{"compound": "Cl2HgLi2S", "space_group": "Cmc2_1", "method": "r2SCAN+rVV10, for one domain at 0 K", "absolute c-axis piezoelectric strain coefficient d33 [pC/N]": 9.8}
{"compound": "PdSnY", "space_group": "Pnma", "method": "a learned potential, quasi-harmonic to first order, on a structure that the potential relaxed and DFT didn't", "MLIP-predicted c-axis CTE at room temperature [ppm/°C]": 10.4}
{"compound": "Ag2PbSe2", "space_group": "Pnma", "system": "temperature: 600", "method": "PET-OMat, anharmonic (SCPH), on a structure that the potential relaxed and DFT didn't", "static frequency of the softest supercell mode at 600 K from SCPH with an MLIP [cm⁻¹]": -19, "static ω of the softest cell-doubling phonon (T = 600 K, SCPH, ML potential) [cm⁻¹]": -16, "static frequency of the lowest Γ-point optical phonon at 600 K from SCPH with a machine-learned potential [cm⁻¹]": -19, "lowest static optical phonon frequency at Γ, if that mode is polar (SCPH, ML potential, 600 K) [cm⁻¹]": -19, "anharmonicity score σ^A with quantum zero-point fluctuations at 600 K from SCPH using an MLIP": 0.69, "anharmonicity measure σ^A at 600 K without zero-point motion (SCPH, machine-learned potential)": 0.70}
{"compound": "zirconium chloride (ZrCl4)", "space_group": "C2/m", "method": "r2SCAN+rVV10", "enthalpy of formation [eV/atom]": -2.15, "experimental value": "ZrCl4 (P2/c): formation enthalpy = -233 kcal/mol (298 K)"}
{"compound": "AlSb", "space_group": "F-43m", "system": "no spin", "method": "r²SCAN", "enthalpy of formation [eV/atom]": -0.26, "experimental value": "AlSb (cubic, F-43m): formation enthalpy = -50.2 kJ/mol (298 K)"}
{"compound": "Ca2HgPd2", "space_group": "Immm", "method": "r²SCAN", "ρ [g cm⁻³]": 7.28, "formation energy ΔEcp relative to the most competing phases [meV atom⁻¹]": -27, "cohesive energy of the solid [eV/atom]": 3.27, "total density of states (TDOS) at EF [per eV per atom]": 0.41}
{"compound": "C7PSr2", "space_group": "P-1", "method": "r2SCAN+rVV10", "volume [A^3/atom]": 15.4}
{"compound": "Au4Li2Y", "space_group": "I4/mmm", "method": "GGA-PBE", "ρ [g cm⁻³]": 11.33, "formation energy ΔEcp relative to the most competing phases [meV atom⁻¹]": 15, "cohesive energy of the solid [eV/atom]": 3.47, "total density of states (TDOS) at EF [per eV per atom]": 0.46}
{"compound": "H6K2O6Pd", "space_group": "R-3", "method": "HSE", "calculated VBM–CBM gap [eV]": 3.77}
{"compound": "I2O5", "space_group": "P21/c", "method": "r²SCAN", "high-frequency dielectric constant": 4.80}
{"compound": "BrNZn2", "space_group": "Pna2_1", "method": "r2SCAN with independent particles and HSE06's gap", "ε∞ (IPA)": 4.55, "Abbe's number": 21.8, "difference in optical absorption threshold between polarizations [eV]": 0.69, "optical absorption coefficient α at 589 nm [per μm]": 0.00}
{"compound": "MoTa", "space_group": "P4/nmm", "method": "r²SCAN", "ρ [g cm⁻³]": 13.77, "formation energy ΔEcp relative to the most competing phases [meV atom⁻¹]": -46, "cohesive energy of the solid [eV/atom]": 6.93, "total density of states (TDOS) at EF [per eV per atom]": 0.57}
{"compound": "SrAlSiF", "space_group": "P3m1", "method": "r²SCAN", "ρ [g cm⁻³]": 3.28, "formation energy ΔEcp relative to the most competing phases [meV atom⁻¹]": 127, "cohesive energy of the solid [eV/atom]": 4.42}
{"compound": "HgNa2O2", "space_group": "I4/mmm", "method": "r²SCAN", "magnetization M [μB/atom]": 0.00}
{"compound": "Al2CsF5O", "space_group": "I-4m2", "system": "temperature: 300", "method": "PET-MAD, anharmonic (SCPH), on a structure that the potential relaxed and DFT didn't", "static frequency of the softest supercell mode at room temperature from SCPH with an MLIP [cm⁻¹]": 48, "static ω of the softest cell-doubling phonon (T = 300 K, SCPH, ML potential) [cm⁻¹]": 48, "lowest static optical phonon frequency at Γ, if that mode is polar (SCPH, ML potential, 300 K) [cm⁻¹]": 70, "anharmonicity measure σ^A at room temperature (SCPH, MLIP)": 0.22, "F_vib(300 K, SCPH, MLIP) [meV atom⁻¹]": 34.4, "temperature above which the structure is dynamically stable by SCPH with a machine-learning interatomic potential [K]": 0.0}
{"compound": "CsHfF5", "space_group": "P4/mmm", "method": "HSE", "calculated VBM–CBM gap [eV]": 8.71}
{"compound": "BrSZr", "space_group": "Pmmn", "system": "wavelength: 633, thickness: 10", "method": "PBE, for the best-conducting or the mean polarisation", "Epl of the lowest plasmon mode (best-conducting or average polarization) [eV]": 2.07}
{"compound": "indium(I) fluoride (InF)", "space_group": "Pbcm", "method": "r²SCAN", "enthalpy of formation [eV/atom]": -1.84}
{"compound": "Hg4RbY", "space_group": "P6/mmm", "method": "r²SCAN", "ρ [g cm⁻³]": 9.04, "formation energy ΔEcp relative to the most competing phases [meV atom⁻¹]": 34, "cohesive energy of the solid [eV/atom]": 1.48, "total density of states (TDOS) at EF [per eV per atom]": 0.53}
{"compound": "CaCu2", "space_group": "P6/mmm", "method": "r²SCAN", "calculated VBM–CBM gap [eV]": 0.00}
{"compound": "AlMgSbTe", "space_group": "Pmn2_1", "method": "r2SCAN+rVV10", "magnetization M [μB/atom]": 0.00}
{"compound": "AsBaHMg", "space_group": "P3m1", "method": "r²SCAN", "volume [A^3/atom]": 22.5}
{"compound": "Be2B3", "space_group": "R-3m", "method": "r2SCAN+rVV10", "enthalpy of formation [eV/atom]": -0.02}
{"compound": "N4ScZr3", "space_group": "Pm-3m", "method": "r²SCAN", "magnetization M [μB/atom]": 0.00}
{"compound": "AlN5Ti4", "space_group": "P3m1", "system": "no spin", "method": "r²SCAN", "volume [A^3/atom]": 9.9}
{"compound": "beta-Ni3Sb", "space_group": "Fm-3m", "system": "compare: mixture", "method": "GGA-PBE", "DFT-PBE atomic volume [A^3/atom]": 13.07, "energy of formation calculated with the PBE functional [eV/atom]": -0.089, "experimental value": "Ni3Sb (Pmmn): volume = 13.02 Å³/atom (diffraction); Ni3Sb (δ, Pmmn): formation enthalpy = -75.3 kJ/mol"}
{"compound": "1T-titanium(IV) telluride", "method": "phonons alone in r2SCAN, at 300 K", "electron MFP at room temperature from r²SCAN [nm]": 4.6}
{"compound": "BiI2Br", "space_group": "Pnma", "method": "r2SCAN+D4, averaged at 300 K", "average effective mass of holes [m₀]": 1.84}
{"compound": "AlCu5", "space_group": "P-62m", "method": "r²SCAN", "300 K resistivity of 8-nm-wide square nanowires calculated with the r²SCAN functional [μΩ·cm]": 11.3}
{"compound": "MgZnGe", "space_group": "F-43m", "method": "r²SCAN", "bulk resistivity at room temperature [μΩ·cm]": 20.1}
{"compound": "Pd3In", "space_group": "Pm-3m", "method": "r²SCAN", "300 K resistivity of 8-nm-wide square nanowires calculated with the r²SCAN functional [μΩ·cm]": 24.2}
{"compound": "BiCdClSe2", "space_group": "C2/m", "method": "r2SCAN, of the electrons alone, at long wavelengths", "birefringence Δn": 0.672, "refractive index n": 2.902}